Calculated properties

Q: What does HSE06 give for zinc-blende ZnSe [#216] (at 1 GPa) (remark: without LO-TO splitting)?
A: The top zone-centre optical mode is 208 1/cm.
Experimentally, ZnSe (zinc blende, F-43m) at ambient pressure has a highest zone-centre phonon of 205 cm⁻¹ (powder, 300 K, Raman scattering).

Q: What does PBEsol give for monoclinic AlGa3S4 [#5] (remark: without LO-TO splitting)?
A: The top zone-centre optical mode is 426 1/cm.

Task: estimate the MACE-MPA-0+D3(BJ) (machine-learned potential) result for Ba2BiNbO6 [C2/m] (remark: without LO-TO splitting).
Answer: top zone-centre optical mode 721 1/cm

Task: estimate the Stillinger-Weber (force field) result for rhombohedral HgZn4Te5 [#160] (at 0.5 GPa) (remark: without LO-TO splitting).
Answer: top zone-centre optical mode 278 1/cm